Computed values

alpha-Mg2C3(100) slab, 7.9-Å-thick slab by HSE12s -> electron affinity 3.60 eV
monoclinic SnTl2F2Br2Cl2 (C2/m, no. 12) by LAK -> computed E_g 3.05 eV
tetragonal SnCs2Cl4Br2(100) slab (I4/mmm, no. 139), 15.0-Å-thick slab by HSE06 -> ionization potential (IP) 7.75 eV
LiTlZnSe2 (P3m1), S substituting for Se (next to 1 Li and 3 Zn), 1 in 12 by r2SCAN+rVV10 -> lattice parameter a 4.119 Å, unit cell dimension c 7.903 Å, average distance from the dopant site to its 4 nearest neighbors 2.421 Å, relative change in mean atomic volume -0.982 %
tetragonal InPt2Ti2Sb (I-42d, no. 122) by PBEsol+DMFT -> maximum long-time d-shell magnetic moment in the paramagnetic phase 0.000 μB, max. instantaneous d moment 1.599 μB
Nb4Rh (R-3m), (10-11) surface, 11.4 Å film by HSE06 -> work function Φ 3.62 eV
triclinic Cu2C3S3 (P-1, no. 2), Sb_C (site 1 of 3), sublattice concentration 1/12 by PBEsol -> substitution energy E_sub 2.66 eV
antiperovskite Ca3SnO (Pm-3m) by PBE0 -> strong optical absorption onset E_onset at 10 μm⁻¹ 1.126 eV, reflectance R at λ = 589 nm 32.88 %, real refractive index (589 nm) 3.136, optical constant k at λ = 589 nm 1.258, real refractive index (193 nm) 1.245, optical constant k at λ = 193 nm 1.796
tetragonal Ni3Pt2CoFe2 (P4mm, no. 99), Cu_Co, sublattice concentration 1/4 by PBEsol -> DOS within ~0.4 eV of E_F 0.931 states/eV per atom, spin polarisation in the vicinity of the Fermi level -54.17 %, total spin magnetic moment of the cell 38.99 μB, maximum spin magnetic moment on a single atom 2.980 μB
cubic InAgLaSr (F-43m, no. 216) by r²SCAN -> average volume per atom 30.4 Å³ per atom
monoclinic Bi2Ba4O (P21/m, no. 11), H_i^0, supercell of 28 atoms by r²SCAN -> maximum displacement of a host atom from its unrelaxed position 0.494 Å
tetragonal Ba4SbTe2Br(100) slab (I4/mmm, no. 139), 6.9-Å-thick slab by rev-vdW-DF2 -> ionization potential (IP) 3.55 eV
C15 NbCr2 (Fd-3m), Hf substituting for Nb, 1 in 8 by LDA -> DOS within ~0.4 eV of E_F 1.050 states/eV per atom
Ti4MoNi (P4/mmm) by SevenNet-0 (machine-learned potential) (remark: without LO-TO splitting) -> ω_max(Γ) 259 cm-1
trigonal Ta3HfC2 (P-3m1, no. 164), Na_Hf, Na doping level: 25% by HSE06 -> DOS within ~0.4 eV of E_F 0.402 states/eV per atom
monoclinic Ga2In2La3(010) slab (C2/m, no. 12), 4.1-Å-thick slab by HSE06 -> computed E_g 0.00 eV
Y5Se5S2 (C2/m), Te substituting for S, 1 in 6 by HSE06 -> substitution energy E_sub 1.54 eV
trigonal ThFr2I6(0001) slab (P-3m1, no. 164), 13.7-Å-thick slab by HSE06 -> computed E_g 4.20 eV
monoclinic ordered Sn0.5Ge0.5Se (Cm, no. 8), V_Sn^0 (site 2 of 4), vs. pure elements, 48 atoms/cell by BEEF-vdW (remark: doubtful: it includes the strain energy of another functional's geometry) -> energy of formation 0.89 eV
monoclinic In6AuNiCoPd (Pm, no. 6) by r²SCAN -> reflectance R at λ = 589 nm 57.48 %, real refractive index (589 nm) 3.557, optical constant k at λ = 589 nm 3.563, real refractive index (193 nm) 0.961, optical constant k at λ = 193 nm 2.040
rhombohedral TaLi7O6 (R3, no. 146) by SOGGA11 -> computed largest E_g near the Fermi energy 4.798 eV, computed energy gap between occupied and unoccupied states 4.798 eV
tetragonal AgNbZr2(110) slab (P4/mmm, no. 123), 7.2-Å-thick slab by r²SCAN -> work function Φ 4.11 eV
Zr3Cr2N5 (C2/m), (100) surface, 17.5 Å film by HSE06 -> work function Φ 4.16 eV
tetragonal PtRh2Sc3(101) slab (P4/mmm, no. 123), 9.1-Å-thick slab by AM05 (remark: doubtful: it includes the strain energy of another functional's geometry) -> γ_surf 2.11 J/m²
orthorhombic ordered KTa0.5Nb0.5O3 (Imm2, no. 44), Ba_K, sublattice concentration 1/8 by r²SCAN -> computed largest E_g near the Fermi energy 2.363 eV, computed energy gap between occupied and unoccupied states 0.000 eV; vs measured: undoped KTa0.5Nb0.5O3 (alloy): band gap 3.6 eV
rhombohedral ordered Sr2NBr0.5I0.5 (R-3m, no. 166), C_N, sublattice concentration 1/8 by MACE-MPA-0 (machine-learned potential) -> substitution energy E_sub 2.97 eV
chalcopyrite InAgSe2 (I-42d, no. 122), Sc_Ag, sublattice concentration 1/10 by PBEsol (remark: doubtful) -> substitution energy E_sub -1.29 eV
cubic ordered Nb3Te0.5Se0.5 (Pm-3, no. 200) by WC -> DOS within ~0.4 eV of E_F 0.565 states/eV per atom
cubic Mn2TiSb(110) slab (Fm-3m, no. 225), 6.4-Å-thick slab by BEEF-vdW (remark: doubtful) -> DOS within ~0.2 eV of E_F 0.799 states/eV per atom, spin polarisation in the vicinity of the Fermi level -35.95 %, maximum spin magnetic moment on a single atom 2.483 μB
monoclinic InBr3 (C2/m, no. 12) by HSE06+D3 -> average volume per atom 32.7 Å³ per atom; vs measured: volume 30.33 Å³/atom (diffraction)
triclinic ordered Hg0.5Zn0.5Se0.5Te0.5 (P1, no. 1), Ag_Zn (next to 2 Se and 2 Te), sublattice concentration 1/8 by HSE06 -> computed largest E_g near the Fermi energy 0.639 eV, computed energy gap between occupied and unoccupied states 0.000 eV
rhombohedral Cu3K3P2 (R-3m, no. 166), Cu_P^0, supercell of 32 atoms by HSE12 -> computed largest E_g near the Fermi energy 1.383 eV, computed energy gap between occupied and unoccupied states 1.383 eV